First-principles data

Calculations on Ga2FeTe4 (P-42m) with PBEsol (remark: not the ground state) yield a unit-cell edge length a of 5.852 Å, a lattice parameter c of 5.955 Å, a density ρ of 5.745 g cm⁻³ and an average distance from each atom to its closest neighbor of 2.582 Å. With LDA, we obtain for KCuVN2 (P-4m2) (-0.5% biaxial strain in the (001) plane) a near-Fermi-level density of states (DOS, window half-width ≈ 0.2 eV) of 0.474 states/eV per atom. Calculations on BaSrZr2O6 (Fm-3m) with rev-vdW-DF2 yield a calculated band gap Eg of 3.38 eV. With SevenNet-0+D3(BJ) (machine-learned potential), we obtain for W4Se5Te3 (P3m1) a Voigt–Reuss–Hill shear modulus of 17.73 GPa, a Hill Young's modulus EH of 48.01 GPa, an elastic constant C11 of 127.9 GPa, an elastic constant C12 of 78.82 GPa, an elastic constant C13 of 22.90 GPa and an elastic constant C33 of 57.14 GPa. With PBEsol, we obtain for Hg3S2Se (P3m1) a density ρ of 7.734 g cm⁻³, a unit-cell edge length a of 4.221 Å and a mean distance d_avg of the 4 nearest atoms from the Hg site of 2.588 Å. Calculations on ordered Cd0.5Zn0.5S0.5Se0.5 (Pmm2) with LDA (VWN) yield a calculated band gap Eg of 0.63 eV. When Cd0.5Zn0.5S0.5Se0.5 (wurtzite, P63mc) is measured, the band gap is 2.45 eV (film, 300 K, optical transmission). With SevenNet-l3i5 (machine-learned potential), we obtain for ordered TiV2Ta0.5Nb0.5Si4 (Amm2) (-2.4% [100] uniaxial strain) (remark: doubtful: it relaxed to a cell whose proportions differ from the given one's by over 8%) a volume per atom of 14.4 A^3/atom. Calculations on SnCdPbTe3 (Cm) (+3% [100] uniaxial strain) with PBEsol yield a d_max from Sn to its first coordination shell of 3.286 Å and an average Poisson strain of -0.554 %. With MACE-MPA-0 (machine-learned potential), we obtain for Pd3Ni2Au4Sb3 (P3m1) a formation energy per atom of 0.07 eV atom⁻¹. Calculations on Ag3Pt (Pm-3m) with PBE yield a volume per atom of 17.1 A^3/atom. Calculations on Ta2C (P-31m) (lattice fixed to that of W2C) with PBE yield an average distance from each atom to its closest neighbor of 2.120 Å and a mean distance d_avg of the 3 nearest atoms from the Ta site of 2.122 Å. Calculations on InBP2 (P-4m2) with PBEsol yield a volume per atom of 17.5 A^3/atom. With PBE, we obtain for alpha-Pt2Si a near-Fermi-level density of states (DOS, window half-width ≈ 0.2 eV) of 0.253 states/eV per atom, an average Fermi velocity of 10.44 10⁵ m/s, an unscreened plasma energy averaged over polarisation directions of 7.058 eV, an ωp (basal plane) of 5.918 eV, an intraband plasma frequency ωp (E ∥ c) of 8.909 eV and a directionally averaged resistivity–mean free path product of 11.24 10⁻¹⁶ Ω m². Calculations on MgGeSb2 (Pna21) with PBE (remark: doubtful: the gap is so narrow that the bands may be inverted) yield an electron effective mass m* of 0.03 m_0. With PBEsol, we obtain for ordered Cd0.5Zn0.5Ga2O4 (F-43m) a transverse wave speed cT in a polycrystalline solid of 3.195 km s⁻¹ and a θD from elastic constants of 480.5 K. With PBE+rVV10L, we obtain for SnBaO3 (Imma) (+1.6% [001] uniaxial strain) a volume per atom of 14.5 A^3/atom. As measured, unstrained SnBaO3 (Pm-3m) has a volume of 13.87 Å³/atom (diffraction).